Simulation summary

DFT-PBEsol run on Cd2VO4 in C2/m finished: volume = 13.0 Å³/atom
HSE06+D3(BJ) run on 1T-PdSe2 in P-3m1, at 1 GPa finished: volume = 18.3 Å³/atom; vs lab value: PdSe2 (Pbca) at ambient pressure: volume = 21.20 Å³/atom (diffraction)
DFT-HSE06 run on BiInO3 in Pna21, +1.5% biaxial strain in the (010) plane finished: volume = 14.4 Å³/atom; vs lab value: unstrained BiInO3 (Pna21): volume = 13.99 Å³/atom (diffraction)
HISS+SOC run on GeSi₃ in P3m1 finished: volume = 20.5 Å³/atom
OFR2 run on SnTiZr₂ in P4/mmm finished: volume = 20.4 Å³/atom
DFT-r2SCAN run on AgNa₂ORbS in Pmn2₁ finished: volume = 24.1 Å³/atom
PET-OMAD-S (machine-learned potential) run on L12 Ir₃Nb, +2% [111] uniaxial strain finished: volume = 14.8 Å³/atom; vs lab value: unstrained Ir3Nb (Pm-3m): volume = 14.75 Å³/atom (diffraction)
PET-OMat-S (machine-learned potential) run on LaZn in R3̄m finished: volume = 26.6 Å³/atom; vs lab value: LaZn (Pm-3m): volume = 26.37 Å³/atom (diffraction)
DFT (LDA) run on SSe₃TiZr in P3m1 finished: volume = 21.3 Å³/atom
DFT-r2SCAN run on boron nitride in Fm3̄m finished: volume = 5.3 Å³/atom; vs lab value: BN (F-43m): volume = 5.91 Å³/atom (diffraction)
vdW-DF-C09 run on Zr3MoN4 in Pmm2 finished: volume = 11.3 Å³/atom
rMS-RPBEl run on triiron nitride in P6₃22 finished: volume = 10.1 Å³/atom; vs lab value: volume = 10.58 Å³/atom (diffraction)
DFT-HSE06 run on Al₂BaO₉Sr₂Zr in P3̄m1 finished: volume = 12.2 Å³/atom
r2SCAN+SOC run on Heusler Fe₂GaV finished: volume = 11.4 Å³/atom
SG4 run on AsBi₃Sn₂Zn₂ in C2 finished: volume = 31.4 Å³/atom
DFT-PBEsol run on HgSb₄Sn₂Zn in I4̄, external pressure of 4.5 GPa finished: volume = 30.1 Å³/atom
TM run on MgCdTe2 in Pm finished: volume = 33.5 Å³/atom
DFT-PBEsol run on Au₃CaY₂ in P4/mmm finished: volume = 22.6 Å³/atom
HSE06+D3(BJ) run on ClIO₂Tl₂ in Pmm2 finished: volume = 22.6 Å³/atom
DFT-r2SCAN run on As₂BaO₁₁Ta₂ in R3̄m, -2.4% equibiaxial strain in (112̄0) finished: volume = 15.1 Å³/atom
PET-OMAD-S (machine-learned potential) run on Cd₅S₂Se₃ in R3̄m finished: volume = 21.3 Å³/atom
MACE-MPA-0 (machine-learned potential) run on PbTe₂ in I4/mcm finished: volume = 34.5 Å³/atom
r2SCAN+D4 run on silver aluminium sulfide in P6₃/mmc finished: volume = 19.4 Å³/atom; vs lab value: AgAlS2 (P3m1): volume = 18.14 Å³/atom (diffraction)
r2SCAN+rVV10 run on MgScCu in I4mm finished: volume = 18.5 Å³/atom